First-principles data

Q: What does r2SCAN meta-GGA give for barium magnesium fluoride (BaMgF$_{4}$) in Cmc2$_{1}$, orthorhombic?
A: The mean linear CTE at room temperature is 17.2 ×10⁻⁶ K⁻¹, the α$_{L}$ (full QHA, 300 K) is 18.2 ×10⁻⁶ K⁻¹, the mode-averaged Grüneisen parameter ⟨γ⟩ at room temperature is 1.18, the thermal pressure slope α$_{V}$·K$_{T}$ at room temperature is 2.9 MPa/K and the zero-point lattice expansion ΔV/V is 1.01 % of volume.

Task: estimate the r2SCAN meta-GGA result for α-cristobalite silica.
Answer: mean linear CTE at room temperature 10.1 ×10⁻⁶ K⁻¹, α$_{L}$ (full QHA, 300 K) 10.1 ×10⁻⁶ K⁻¹, mode-averaged Grüneisen parameter ⟨γ⟩ at room temperature 0.26, thermal pressure slope α$_{V}$·K$_{T}$ at room temperature 0.44 MPa/K, zero-point lattice expansion ΔV/V 1.27 % of volume and average atomic volume at room temperature 14.58 Å³/atom
When it is measured, the linear thermal expansion coefficient is 12.5 10⁻⁶/K (α-cristobalite, 293 to 373 K) and the volume is 14.27 Å³/atom (diffraction). When SiO2 (α) is measured, the Grüneisen parameter is 0.7.

Q: What does r2SCAN+rVV10 give for Mg3HgTe4 in P-43m?
A: The mean linear CTE at room temperature is 4.7 ×10⁻⁶ K⁻¹, the average linear thermal expansion coefficient between 300 and 1000 K is 5.3 ×10⁻⁶ K⁻¹, the α$_{L}$ (full QHA, 300 K) is 4.9 ×10⁻⁶ K⁻¹, the mode-averaged Grüneisen parameter ⟨γ⟩ at room temperature is 0.48, the thermal pressure slope α$_{V}$·K$_{T}$ at room temperature is 0.55 MPa/K and the zero-point lattice expansion ΔV/V is 0.39 % of volume.